Calculated properties

trigonal Al$_2$Zn [P$\bar{3}$m1, No. 164], gap: HSE06; Meep, on r2SCAN+D4; mask-induced best-focus difference between two pitches: 19.5 nm; contrast for dense lines and spaces on the mask: 94.4 %
orthorhombic InO$_2$H [Pmn2$_1$, No. 31]; an independent-particle absorption spectrum (r2SCAN, shifted to HSE06's gap); computed offset of the absorption edge above E$_g$: 0.13 eV; double refraction for 589 nm light: 0.010; index of refraction at 589 nm: 1.91
triclinic Cr$_2$Sr$_5$N$_7$ [P$\bar{1}$, No. 2]; r2SCAN, of the electrons alone, at long wavelengths; refractive index anisotropy (Δn): 0.161; refractive index: 2.387
monoclinic FeAsO$_4$; r2SCAN+U, with HSE06's ε∞; highest zone-centre phonon wavenumber with the longitudinal-optical (LO) correction: 989 cm⁻¹; reciprocal effective permittivity for polarons (1/ε∞ − 1/ε0): 0.1651
La2PbSi2 [Cmmm]; Eliashberg theory (on r2SCAN's linear response, with PBEsol's spin-orbit correction); r2SCAN electronic specific heat coefficient γ, including any spin-orbit correction: 9.13 mJ/(mol K²); anisotropic Eliashberg Tc with the r2SCAN functional (incl. SOC correction, if any): 0.9 K; λ$_{ep}$ (r2SCAN, with any SOC correction): 0.52; r2SCAN superconducting transition temperature from isotropic Eliashberg theory including any spin-orbit correction: 0.9 K; clean-limit London penetration depth (r2SCAN, with any spin-orbit correction): 71 nm; clean-limit coherence length (r2SCAN, with any SOC correction): 502 nm
orthorhombic VCaO$_3$ [Pnma, No. 62]; r2SCAN+U; K$_0$: 186 GPa
monoclinic V$_5$CuO$_{12}$ [C2, No. 5]; r2SCAN+U; ΔH$_f$: -2.21 eV/atom
ZrNiIr [Imma], (211) surface, no spin; DFT (r2SCAN); work function: 4.14 eV
MoO2 [Pnma]; r2SCAN, harmonic; softest optical mode frequency at the Γ point (r2SCAN, negative for an unstable mode): 133 cm⁻¹; ω$_{max}$(Γ) (r2SCAN, no LO-TO splitting): 798 cm⁻¹; ω$_{min}$ at cell-doubling q-points (r2SCAN, negative if imaginary): 77 cm⁻¹; phonon ω$_{min}$ (r2SCAN, negative if imaginary, else 0): 0 cm⁻¹; highest r2SCAN phonon frequency: 804 cm⁻¹; average phonon frequency ⟨ω⟩ calculated with r2SCAN: 421 cm⁻¹; vs measured: MoO2 (monoclinic, P21/c): highest zone-centre phonon = 740 cm⁻¹ (film, Raman spectroscopy)
Sc8N5 [R-3m]; DFT (r2SCAN); ΔH$_f$: -1.65 eV/atom
Sm2InGe2 [P4/mbm, No. 127]; phonons alone in r2SCAN, at 300 K; electron MFP at 300 K from r²SCAN: 4.6 nm
HgBeSe2 [I-42d]; DFT (r2SCAN); crystallographic density D$_x$: 6.82 g/cm^3; formation energy ΔE$_{cp}$ relative to the most competing phases: 30 meV per atom; cohesive energy: 2.90 eV/atom
orthorhombic Cu$_2$BaSiS$_4$ [I222, No. 23]; r2SCAN+rVV10; net magnetic moment μ: 0.00 Bohr magnetons per atom
rhombohedral InSc$_2$S [R$\bar{3}$m, No. 166]; DFT (r2SCAN); volume: 20.9 Å³/atom
wurtzite MgTe [P6$_3$mc, No. 186]; r2SCAN+rVV10; ΔH$_f$: -1.03 eV/atom; vs measured: formation enthalpy = -208 kJ/mol (powder, tabulated experimental enthalpy)
wurtz-stannite GaCd$_2$AgS$_4$, wavelength: 513, thickness: 500, diameter: 20, bias: 1.2, gap: HSE06, bands: semilocal; HSE06, with r2SCAN's spin-orbit correction; computed bandgap of the photodiode absorber: 2.21 eV